{"compound": "cubic strontium titanate", "method": "GW (G₀W₀@PBE)", "calculated VBM–CBM gap [eV]": 3.30, "measured": "band gap = 3.3 eV (cubic perovskite, indirect, approximate)"}
{"compound": "Ba2LaAg3O6", "space_group": "P4/mmm", "method": "MACE-MPA-0 (machine-learned potential)", "volume [Å3/atom]": 18.4}
{"compound": "AlYO3", "space_group": "P3m1, No. 156", "method": "PBEsol", "volume [Å3/atom]": 11.8, "measured": "AlYO3 (P63/mmc): volume = 12.34 Å³/atom (diffraction)"}
{"compound": "SnS", "space_group": "P63mc", "method": "CHGNet 0.3.0 (machine-learned potential)", "total energy with respect to the Pnma structure [meV/atom]": 59.58}
{"compound": "PtPdSi2", "space_group": "P21/m, No. 11", "system": "-1.5% axial strain along [100] at fixed cross-section", "method": "PBE", "DOS within ~0.2 eV of E_F [states/eV per atom]": 0.233}
{"compound": "SbB7N8", "space_group": "Cm, No. 8", "system": "+1.5% axial strain along [010] at fixed cross-section", "method": "PBE+D3(BJ)", "mean nearest-neighbour distance [Å]": 1.488, "minimum distance from B to its nearest neighbors [Å]": 1.430, "first-shell B bond distance (max.) [Å]": 1.488}
{"compound": "Ti4CN3", "space_group": "Pm-3m, No. 221", "system": "uniaxially strained by +0.5% along [110]", "method": "PET-OMat-S (machine-learned potential)", "volume [Å3/atom]": 9.8}
{"compound": "zinc-blende InP", "space_group": "F-43m", "system": "-2% biaxial strain in the (001) plane", "method": "PET-OMat-S+D3(BJ) (machine-learned potential)", "energy relative to the unstrained structure [meV/atom]": 5.556, "average of the two in-plane principal stresses (tension taken as positive) [GPa]": -1.773}
{"compound": "GeC5", "space_group": "P3m1, No. 156", "method": "HSE06", "calculated VBM–CBM gap [eV]": 1.79}
{"compound": "chalcopyrite BeSiN2", "space_group": "I-42d", "system": "+2.4% uniaxial strain along [001], other dimensions held", "method": "r2SCAN", "calculated lowest direct band-gap energy E_dir [eV]": 4.332}
{"compound": "ZrSnSe4", "system": "2D slab, under an in-plane biaxial strain of -0.8%", "method": "PET-OMAD-S (machine-learned potential)", "energy relative to the unstrained structure [meV/atom]": 1.149, "avg. in-plane σ_2D (tension > 0) [N/m]": -0.562}
{"compound": "Bi2Te2Se", "space_group": "R-3m", "system": "-4.5% biaxial strain in the (0001) plane", "method": "LDA", "volume [Å3/atom]": 30.3}
{"compound": "BaCaSn2O6", "space_group": "Fm-3m, No. 225", "method": "rigid-ion Morse (force field)", "lowest zone-center optical phonon frequency (negative if imaginary) [cm^-1]": -127.2}
{"compound": "MnS2", "space_group": "Pnnm", "system": "+4.5% biaxial strain in the (001) plane", "method": "SevenNet-l3i5 (machine-learned potential)", "volume [Å3/atom]": 14.7, "measured": "unstrained MnS2 (Pa-3): volume = 18.76 Å³/atom (diffraction)"}
{"compound": "ZrNbTi2O8", "space_group": "C222, No. 21", "method": "HSE06", "largest local magnetic moment (spin contribution) [μB]": 0.443}
{"compound": "Ta3NbRu4", "space_group": "I4/mmm, No. 139", "method": "MACE-MPA-0 (machine-learned potential)", "bulk modulus B_0 [GPa]": 212}
{"compound": "Mg2ZnO3", "space_group": "P-3m1, No. 164", "system": "-1.2% (0001) biaxial strain", "method": "PBE0@PBE", "calculated lowest direct band-gap energy E_dir [eV]": 5.718}
{"compound": "ZrWTi2C4", "space_group": "R-3m, No. 166", "system": "+3% (0001) biaxial strain", "method": "WC", "DOS within ~0.2 eV of E_F [states/eV per atom]": 0.331}
{"compound": "InB2N3", "space_group": "Cmc21, No. 36", "system": "(100) biaxial strain, ε_∥ = +1.5%, ε_⊥ = 0", "method": "PET-OMAD-S (machine-learned potential)", "remark": "without LO-TO splitting", "highest optical phonon frequency at Γ [cm^-1]": 998}
{"compound": "Ni4AgCuBi2", "space_group": "Pm, No. 6", "system": "at the lattice parameters of Ni4AgCuSn2", "method": "PBEsol", "mean nearest-neighbour distance [Å]": 2.525, "average distance from the Bi site to its 12 nearest neighbors [Å]": 2.703}
{"compound": "NiCdZn2O4", "space_group": "Cm, No. 8", "method": "SevenNet-l3i5 (machine-learned potential)", "volume [Å3/atom]": 13.4}
{"compound": "TaWCo6", "space_group": "P-6m2, No. 187", "method": "EAM (force field)", "volume [Å3/atom]": 12.2}
{"compound": "Li4TaBiV2O12", "space_group": "R3, No. 146", "system": "+0.8% (0001) biaxial strain", "method": "PBEsol", "lattice parameter a [Å]": 5.125, "cell length c [Å]": 27.01, "density [g cm⁻³]": 5.768, "mean nearest-neighbour distance [Å]": 1.872, "minimum distance from Ta to its nearest neighbors [Å]": 1.875, "first-shell Ta bond distance (max.) [Å]": 1.875}
{"compound": "RuNi", "space_group": "P4/mmm, No. 123", "system": "at the lattice parameters of RuIr", "method": "MS2", "DOS within ~0.2 eV of E_F [states/eV per atom]": 1.457, "Fermi-surface average of v_F [10⁵ m/s]": 3.114, "spin polarisation of the electronic states near the Fermi level [%]": 10.41, "largest local magnetic moment (spin contribution) [μB]": 0.677}
{"compound": "Mn6RuPtN2", "space_group": "P4/mmm", "system": "+1.5% biaxial strain in the (001) plane", "method": "PBE", "remark": "doubtful", "net spin moment [μB/atom]": 1.18}
{"compound": "Sn3GeO8", "space_group": "P2", "system": "+1% uniaxial strain along [010]", "method": "rSCAN", "remark": "doubtful", "hole eff. mass (directional harmonic avg.) [m₀]": 2.530}
{"compound": "AuScSn2O6", "space_group": "Pmm2, No. 25", "system": "at 7.5 GPa", "method": "PBEsol", "first-shell Au bond distance (max.) [Å]": 2.264, "change in cell volume [%]": -8.215}
{"compound": "α2-Ti3Ga", "method": "TPSS", "volume [Å3/atom]": 15.9, "measured": "volume = 16.54 Å³/atom (diffraction)"}
{"compound": "InVO4", "space_group": "Cmmm", "system": "on the lattice of GaVO4", "method": "PBEsol", "calculated lowest direct band-gap energy E_dir [eV]": 0.807}
{"compound": "HgZnSe2", "space_group": "P3m1, No. 156", "system": "uniaxially strained by +2% along [0001]", "method": "PBEsol", "avg. transverse strain ε_T [%]": -0.634}
{"compound": "MnFeNi2", "space_group": "C2/m", "system": "-1% uniaxial strain along [100]", "method": "PBEsol", "remark": "not the ground state", "net spin moment [μB/atom]": 1.33}
{"compound": "InGaSSe", "space_group": "P-6m2, No. 187", "system": "uniaxially strained by -1% along [1-100]", "method": "PBE+D3", "volume [Å3/atom]": 25.7}